{"compound": "Ta-Ir-Al compound TaIrAl", "space_group": "#107", "method": "hybrid DFT (HSE06)", "theoretical band gap [eV]": 0.00}
{"compound": "ordered Eu5Mg0.5Cd0.5", "space_group": "#139", "method": "DFT-PBEsol", "mass density [g/cm³]": 6.562, "mean nearest-neighbour distance [Å]": 3.544, "cell parameter a [Å]": 5.394, "c-axis length [Å]": 28.81, "average first-shell bond length around the Eu site [Å]": 3.729}
{"compound": "LiTaO3 (lithium tantalum oxide)", "space_group": "#65", "method": "DFT-PBEsol", "atomic volume [A^3/atom]": 12.8, "lab value": "LiTaO3 (R3c): volume 10.57 Å³/atom (293 K, diffraction)"}
{"compound": "La-Sn-Ga compound La3Sn2Ga", "space_group": "#164", "method": "DFT (r2SCAN)", "mean density of states in a window of roughly ±0.2 eV centred on E_F [states/eV per atom]": 0.750}
{"compound": "HfZr2O6 (hafnium zirconium oxide)", "space_group": "#162", "method": "DFT (r2SCAN)", "mass density [g/cm³]": 6.735, "mean nearest-neighbour distance [Å]": 2.105, "cell parameter a [Å]": 5.368, "c-axis length [Å]": 4.515, "mean distance d_avg of the 6 nearest atoms from the Zr site [Å]": 2.103}
{"compound": "Co-Au-Bi compound CoAuBi3", "space_group": "#11", "method": "optB88-vdW", "mean density of states in a window of roughly ±0.2 eV centred on E_F [states/eV per atom]": 0.604}
{"compound": "RbKZn2P2", "space_group": "P-3m1", "method": "DFT (LDA)", "atomic volume [A^3/atom]": 23.4}
{"compound": "AgAlS2 (silver aluminum sulfide)", "space_group": "#115", "system": "pressurized to 1 GPa", "method": "DFT-PBEsol", "theoretical band gap [eV]": 1.48, "lab value": "AgAlS2 (I-42d) at ambient pressure: band gap 3.13 eV (single crystal, room-temperature gap)"}
{"compound": "Sr2AgAuPd2Si4", "space_group": "C222", "method": "DFT (r2SCAN)", "enthalpy of formation [eV/atom]": -0.58}
{"compound": "ZrPt2S2Te4", "space_group": "#156", "system": "biaxial ε_∥ = +1.5%, (0001) plane", "method": "rVV10", "atomic volume [A^3/atom]": 25.4}
{"compound": "KBaAs (potassium barium arsenide)", "space_group": "#216", "method": "PBEsol+D3(BJ)", "B_0 [GPa]": 27}
{"compound": "ordered PbSbO2Br0.5Cl0.5", "space_group": "#38", "system": "-1.6% strain applied along the [001] axis", "method": "sX-LDA", "theoretical direct band gap [eV]": 2.469}
{"compound": "AlB2PAs2", "space_group": "#44", "method": "WC", "hole effective mass (harmonic mean over directions) [mₑ]": 0.264}
{"compound": "BaSbBiO6", "space_group": "#149", "method": "PET-MAD-S 1.6+D3(BJ) (machine-learned potential)", "remark": "without LO-TO splitting", "highest phonon wavenumber at q = 0 (without LO–TO splitting) [cm-1]": 632}
{"compound": "Ta-V-Mn compound TaVMn", "space_group": "#74", "method": "DFT-PBEsol", "lowest zone-center optical phonon frequency (negative if imaginary) [cm-1]": 144.4}
{"compound": "LaTiN2", "space_group": "P4/mmm", "method": "DFT-PBEsol", "enthalpy of formation [eV/atom]": -1.41}
{"compound": "Cs2K2CdP2 (cesium potassium cadmium phosphide)", "space_group": "#166", "method": "SCAN+rVV10", "hole effective mass (harmonic mean over directions) [mₑ]": 1.446}
{"compound": "Ga3P2As", "space_group": "#156", "system": "biaxial ε_∥ = -1.5%, (0001) plane", "method": "LDA (VWN)", "theoretical band gap [eV]": 1.07}
{"compound": "LiLa2FeO6 (lithium lanthanum iron oxide)", "space_group": "#148", "method": "r2SCANh", "remark": "not the ground state", "net magnetization [Bohr magnetons per atom]": 0.30}
{"compound": "Zr2S (zirconium sulfide)", "space_group": "#63", "method": "DFT-PBEsol", "mean density of states in a window of roughly ±0.4 eV centred on E_F [states/eV per atom]": 0.604}
{"compound": "NiO2F2", "space_group": "#2", "system": "cell parameters taken from PdO2F2", "method": "r2SCAN+rVV10", "highest spin magnetic moment among all atomic sites [μ_B]": 1.393}
{"compound": "SrMn2P2 (strontium manganese phosphide)", "space_group": "#164", "method": "DFT-PBEsol", "mean density of states in a window of roughly ±0.2 eV centred on E_F [states/eV per atom]": 0.683, "spin polarisation of the electronic states near the Fermi level [%]": 14.93, "highest spin magnetic moment among all atomic sites [μ_B]": 1.734}
{"compound": "AuGaSe2", "space_group": "I-42d", "method": "DFT-PBEsol", "highest Gamma-point phonon wavenumber of the calculated cell [cm-1]": 232.7}
{"compound": "NaGeO6I", "space_group": "#149", "method": "LAK", "CBM effective mass [mₑ]": 0.49}